Simulation summary

Compound	Symmetry	Case	Theory	Result	experiment
rhombohedral CsGeCl3	R3m	on the lattice of CsGeBr3	PET-OMAD-S (machine-learned potential)	Hill-averaged shear modulus GH 4.75 GPa; aggregate Young's modulus Y (VRH) 10.76 GPa; second-order elastic constant C11 11.12 GPa; second-order elastic constant C12 1.39 GPa; second-order elastic constant C13 2.52 GPa; second-order elastic constant C33 8.87 GPa	-
B1 BaTe	-	-	PBE	crystal density 4.939 g/cm3; average distance from each atom to its closest neighbor 3.545 angstrom; cell length a 7.089 angstrom; average distance from the Ba site to its 6 nearest neighbors 3.545 angstrom	density = 5.13 g/cm³ (298 K), a = 6.99 Å (powder, X-ray diffraction)
CdMn2O3	C2/m	spins alternating (010) planes	LDA	largest local spin magnetic moment μ_spin 4.705 μB	-
Hg4SSeTe2	P2/m	-	MACE-MPA-0 (machine-learned potential)	wavenumber of the lowest-lying optical phonon at the Brillouin zone centre (negative if imaginary) -99.60 1/cm	-